Cu3InSnSe2 [R-3m, no. 166] by PBEsol → average volume per atom 18.5 Å³/atom
Cu3PtNi2 [P3m1, no. 156] by r2SCAN → average volume per atom 12.1 Å³/atom
K2NiF4-type Sr2VO4, (001)-plane biaxial strain: +2% by PET-OMat-S (machine-learned potential) → average volume per atom 14.2 Å³/atom [experimental value: unstrained Sr2VO4 (I4/mmm): volume = 13.22 Å³/atom (diffraction)]
TeS [P1, no. 1] by PBEsol → average volume per atom 26.1 Å³/atom